| formula | space group | system | functional | remark | result | experiment |
|---|---|---|---|---|---|---|
| HSbSe2 | C2/m | - | ωB97X | - | calculated energy gap 5.44 eV | - |
| GePbC2 | P3m1 | - | PBEsol | - | DOS within ~0.4 eV of E_F 0.127 states/eV per atom | - |
| fcc Ir | - | - | PET-OMat-S (machine-learned potential) | - | VRH shear modulus G 214.3 GPa; VRH Young's modulus 529.8 GPa; elastic tensor component C11 558.3 GPa; elastic tensor component C12 222.5 GPa; elastic tensor component C44 252.3 GPa; Poisson's ratio (Hill) 0.236 | shear modulus 209 GPa (polycrystal, 298 K), Young's modulus 528 GPa (fcc), C11 580 GPa (single crystal, 300 K), C12 242 GPa (single crystal, 300 K), C44 270 GPa (0 K), Poisson's ratio 0.26 (fcc, 298 K, annealed) |
| HgZn5Se3Te3 | P3m1 | sheared by +6.75% between the [11-20] and [1-100] axes | PBEsol | - | strain energy per atom 8.076 meV/atom; shear stress component 1.461 GPa | - |
| scheelite NbLuO4 | I41/a | - | r2SCAN+D3(BJ) | - | lowest ω_opt(Γ) (< 0 if imaginary) 106.7 cm-1; mean clamped-ion dielectric constant 4.618; isotropically averaged refractive index n(λ → ∞) 2.149; optical anisotropy Δn (n_e − n_o) -0.076 | - |
| FePb2C6N6 | P-3 | - | LDA | - | electron band mass 1.41 m_0 | - |
| C2N2Te4 | P21/c | - | N12 | - | harmonic mean of the directional hole effective masses 0.772 m_0 | - |
| Fe4Co3Mn intermetallic | Pmmm | - | PBEsol | doubtful; without LO-TO splitting | maximum zone-center phonon frequency (no LO-TO splitting) 290 cm-1 | - |
| Ta6MoW4Cu intermetallic | Imm2 | - | MACE-MPA-0 (machine-learned potential) | - | bulk modulus K 271 GPa | - |
| Ir3Co4 intermetallic | R3m | uniaxially strained by -1% along [1-100] | PET-OMat-S (machine-learned potential) | - | strain energy per atom 1.478 meV/atom; uniaxial stress (tension positive) -3.806 GPa | - |
| Ti2HfS4Se2 | P-3m1 | lattice fixed to that of HfZr2S4Se2 | r2SCAN+D3(BJ) | - | strong optical absorption onset E_onset at 10 μm⁻¹ 1.337 eV; spectral reflectance at 589 nm 35.68 %; n(589 nm) 3.180; k (589 nm) 1.517; n(193 nm) 1.734; k (193 nm) 1.519 | - |
| Si6Sn5 | C2/c | - | HSE06 | - | calculated energy gap 0.00 eV | - |
| RbF5 (rubidium fluoride) | I41/amd | - | r²SCAN | - | mass density 3.097 g cm⁻³; mean distance to the closest neighbouring atom 1.897 Å; lattice parameter a 5.645 Å; c-axis lattice parameter 12.15 Å; mean Rb-site bond distance (CN = 12) 2.942 Å | - |
| CO2 | R-3c | - | r2SCAN+D3(BJ) | doubtful | harmonic mean of the directional hole effective masses 4.396 m_0 | - |
| TiAl7 | Fm-3m | - | LDA | - | enthalpy of formation -0.16 eV atom⁻¹ | - |
| PdNiSb4 (palladium nickel antimonide) | P4/mmm | - | PBEsol | - | DOS within ~0.2 eV of E_F 0.315 states/eV per atom | - |
| CuNi7Sn8 intermetallic | P-3m1 | - | r²SCAN | - | mass density 8.607 g cm⁻³; mean distance to the closest neighbouring atom 2.555 Å; lattice parameter a 7.936 Å; c-axis lattice parameter 5.038 Å; mean Cu-site bond distance (CN = 8) 2.626 Å | - |
| SrY2S3 (strontium yttrium sulfide) | P-3m1 | starting from P-3m1 structure 2 | r²SCAN | - | mass density 4.371 g cm⁻³; mean distance to the closest neighbouring atom 2.809 Å; lattice parameter a 4.004 Å; c-axis lattice parameter 9.893 Å; shortest distance between yttrium and a neighbouring atom 2.752 Å | - |
| Sc3Y5As2P6 | R-3m | - | BEEF-vdW | doubtful: it includes the strain energy of another functional's geometry | enthalpy of formation -1.54 eV atom⁻¹ | - |
| Nb2V2Pt intermetallic | P2/m | - | TASK | - | DOS within ~0.4 eV of E_F 1.026 states/eV per atom | - |
| MoMnIr6 intermetallic | P-6m2 | - | N12 | not the ground state | DOS within ~0.2 eV of E_F 0.853 states/eV per atom; spin polarization around the Fermi energy 45.50 %; maximum spin magnetic moment on a single atom 2.580 μ_B | - |
| MnFe2MgN (manganese iron magnesium nitride) | P4/mmm | under biaxial strain of +2% in the (001) plane, other dimensions fixed | LDA+SOC | - | calculated energy gap 0.00 eV | - |
| C18H16Cl2N4Pd | P-1 | at 1 GPa | HSE06+D3 | doubtful | harmonic mean of the directional hole effective masses 2.160 m_0 | - |
| MgCd2Hg2Te5 (magnesium cadmium mercury telluride) | Imm2 | - | HSE06 | - | calculated E_g (direct) 1.056 eV | - |